Formula	Space group	System	Functional	Volume [Å³/atom]	experiment
ordered ZrS₁.₅Te₀.₅	P3m1	-	PBE+D3(BJ)	24	-
TiSiC₂	P3m1	under biaxial strain of -0.75% in the (0001) plane	GGA-PBEsol	11	-
Cs₂NiO₂	I4/mmm	-	GGA-PBEsol	25	-
In2GaNAs2	P3m1	-	GGA-PBEsol	23	-
InAlPAs	R3m	under biaxial strain of -1% in the (101̄0) plane	GFN1-xTB (tight binding)	23	-
2H-niobium disulphide	-	-	rev-vdW-DF2	20	-
SiSe₂ (silicon diselenide)	P6₃/mmc	-	PBE+D3(BJ)	20	SiSe2 (Ibam): volume 28.28 Å³/atom (diffraction)
Ta2O5	Pbam	-	SevenNet-l3i5 (machine-learned potential)	18	Ta2O5 (Pmmm): volume 12.73 Å³/atom (diffraction)